{"formula": "CuCdGe3As5", "sg": "Cc", "xc": "hybrid DFT (HSE06)", "theoretical minimum direct energy gap [eV]": 0.23}
{"formula": "Cu2ZnO2", "sg": "P41212, #92", "xc": "hybrid DFT (HSE06)", "theoretical minimum direct energy gap [eV]": 1.76}
{"formula": "ZnAlSbTe", "sg": "R3m, #160", "xc": "hybrid DFT (HSE06)", "theoretical minimum direct energy gap [eV]": 2.05}
{"formula": "monoclinic ZrO2", "xc": "hybrid DFT (HSE06)", "theoretical minimum direct energy gap [eV]": 5.26, "lab value": "smallest direct gap = 5.3 eV (monoclinic, electron energy loss spectroscopy)"}
{"formula": "Sc2S3", "sg": "Fddd, #70", "xc": "hybrid DFT (HSE06)", "theoretical minimum direct energy gap [eV]": 2.04, "mass per unit volume [g/cm³]": 2.90, "formation energy ΔEcp relative to the most competing phases [meV atom⁻¹]": -142, "lab value": "band gap = 2.8 eV, density = 2.89 g/cm³ (pycnometer)"}
{"formula": "NaCa2SbO", "sg": "P4/mmm, #123", "xc": "hybrid DFT (HSE06)", "theoretical minimum direct energy gap [eV]": 1.32}
{"formula": "ZrS3", "sg": "P21/m, #11", "xc": "hybrid DFT (HSE06)", "theoretical minimum direct energy gap [eV]": 2.06, "lab value": "smallest direct gap = 2.57 eV (ZrSe3 type, single crystal, E perpendicular to b, optical absorption)"}
{"formula": "K4Sr28Sn11Bi28", "sg": "P23", "xc": "hybrid DFT (HSE06)", "theoretical minimum direct energy gap [eV]": 0.78}